DFT results

| formula | symmetry | case | experiment | theory | calculated energy band gap [eV] |
|---|---|---|---|---|---|
| Mg2ZnSSe2 | P3m1 | at the lattice parameters of Cd2ZnSSe2 | - | HSE06 | 2.73 |
| BaAg2Sn | R-3m | - | - | HSE06 | 0.00 |
| In2Ga3As4Sb | Cm | - | - | HSE06 | 0.60 |
| In3PAsN | Imm2 | - | - | WC | 0.00 |
| Au7Ga | Fm-3m | - | - | HSE06 | 0.00 |
| RuCo2NiSi8 | P4/mmm | +1% (001) biaxial strain | - | rSCAN | 0.00 |
| GaAlSSe2 | Cc | -1.5% (001) biaxial strain | - | PBE0-1/3 | 4.62 |
| Ba2AuP | Fm-3m | - | - | HSE06 | 1.04 |
| Li2CuVS3Se | Cm | - | - | r2SCAN | 1.37 |
| NbSi2C3 | P63mc | - | - | LDA | 0.00 |
| Ta2ZnAl | Amm2 | - | - | LDA (VWN) | 0.00 |
| CuBS2 | I-42d | +2% biaxial strain in the (110) plane | CuBS2 (I-42d): optical gap 3.61 eV (at an unstated temperature, by diffuse reflectance, on a powder) | evGW0@r2SCAN | 2.57 |
| GeSi5 | P3m1 | - | - | HSE06 | 1.13 |
| CaCd3F8 | Pm-3m | - | - | HSE06 | 5.70 |
| PtPd2 | P-3m1 | under biaxial strain of +3% in the (0001) plane, other dimensions fixed | - | HSE12s | 0.00 |
| MnGa2Se4 | I-4 | -1.2% biaxial strain in the (001) plane | unstrained MnGa2Se4 (I-4): band gap 2.5 eV (single crystal, 298 K, optical absorption edge) | HSE06 | 2.43 |
| YNiHgGe2 | I-4m2 | at the lattice parameters of YNiHgSi2 | - | optB86b-vdW | 0.00 |
| RuCu3 | Pmmm | on the lattice of RuIr3 | - | HISS | 0.00 |
| W4Se3STe4 | Cm | - | - | rVV10 | 0.90 |
| PdSi2 | Fm-3m | at the lattice parameters of NiSi2 | - | HSE06 | 0.00 |
| B5PAsSb3 | Imm2 | 1 GPa | - | HSE06 | 0.70 |
| In2Ga4PAs5 | Pmm2 | - | - | GW (G₀W₀@r2SCAN) | 1.08 |
| Zn3CdHg2Se4Te2 | Cm | - | - | HSE06 | 0.29 |
| Cd3Be2S4Te | R3m | - | - | HSE06 | 1.91 |
| VClBr3 | Pmn21 | 1 GPa | - | HSE06+D3(BJ) | 1.86 |
| SrCaMgS3 | C2/c | - | - | CAM-B3LYP | 6.57 |
| ScNb2Ru3 | P4/mmm | - | - | PBEsol | 0.00 |
| PdCuBiO | P4/nmm | - | - | LDA (VWN) | 0.00 |
| TaNb3C2N2 | P-6m2 | - | - | PBEsol+SOC | 0.00 |
| MgIr2 | Fd-3m | - | - | r2SCAN+SOC | 0.00 |
| epsilon-indium monoselenide | P-6m2 | +2.4% (0001) biaxial strain | unstrained InSe (P-6m2): band gap 1.31 eV (4 K, near-band-edge photoluminescence peak) | HSE06+D3(BJ) | 0.68 |
| Be2SSe | P-4m2 | +1% (100) biaxial strain | - | PBEsol | 2.26 |